DFT results

| crystal | space group | case | method | remark | result | experiment |
|---|---|---|---|---|---|---|
| Ge3Si2C7 | Cm | +2.4% biaxial strain in the (100) plane | GFN1-xTB (tight binding) | - | density of states within about 0.4 eV of the Fermi level 0.201 states/eV per atom | - |
| Sn₃BrI₅ | P3m1 | - | r²SCAN+rVV10 | - | volume 39.6 Å³ per atom | - |
| FeCoPtNi | Pmmm | +0.75% biaxial strain in the (001) plane | DFT (PBE) | - | volume 12.6 Å³ per atom | - |
| Ag₂NiSe₂O₆ | R3̄m | - | PBE+U | - | net magnetic moment 0.00 μB per atom | - |
| Na3B2V3O12 | P31m | - | PBE+U | - | largest spin moment on one atom 0.000 μB | - |
| TaMo₇N₈ | P3m1 | - | MACE-MPA-0 (machine-learned potential) | without LO-TO splitting | highest zone-center phonon frequency 635 cm⁻¹ | - |
| MnCo₃ | P4/mmm | +2% biaxial strain in the (001) plane, other dimensions held | DFT (PBEsol) | - | net magnetic moment 2.12 μB per atom | unstrained Co0.75Mn0.25 (alloy, Fm-3m): saturation moment per atom = 0.5 μB (magnetisation) |
| HfVS₄ | R3̄m | - | DFT (PBE) | doubtful: it includes the strain energy of another functional's geometry | formation energy -0.82 eV per atom | - |
| wurtzite AlSb | - | +0.8% biaxial strain in the (0001) plane | DFT (PBE) | - | volume 30.4 Å³ per atom | unstrained AlSb (F-43m): volume = 28.86 Å³/atom (diffraction) |
| MnV₂RuO₆ | R3 | - | DFT-LDA | - | net magnetic moment 0.71 μB per atom | - |
| Ag₂CuSn | Pmm2 | - | DFT (PBE) | doubtful: it includes the strain energy of another functional's geometry | formation energy 0.04 eV per atom | - |
| VO₂ | Imma | spins alternating (001) planes | DFT (PBEsol) | - | density 3.056 g/cm³; mean distance to the nearest neighbour 1.788 Å | VO2 (monoclinic, P21/c): density = 4.65 g/cm³ (X-ray density) |
| beta-SrSi2 | I41/amd | +3% biaxial strain in the (110) plane | RPBE | - | volume 24.9 Å³ per atom | unstrained SrSi2 (I41/amd): volume = 22.63 Å³/atom (diffraction) |
| Ba2Rh2N3F3 | Fmm2 | - | DFT (PBE) | - | density 5.027 g/cm³; mean distance to the nearest neighbour 2.250 Å; lattice constant a 7.875 Å; lattice constant b 13.37 Å; lattice constant c 7.272 Å; mean distance from the Rh site to its 3 nearest neighbours 1.827 Å | - |
| Na₃CaYSe₄ | P4̄3m | - | DFT (PBE) | without LO-TO splitting | highest zone-center phonon frequency 257 cm⁻¹ | - |
| CoNi₂Cu | P2/m | -3.6% biaxial strain in the (010) plane | DFT (PBEsol) | doubtful | mean in-plane stress, positive in tension -16.45 GPa | - |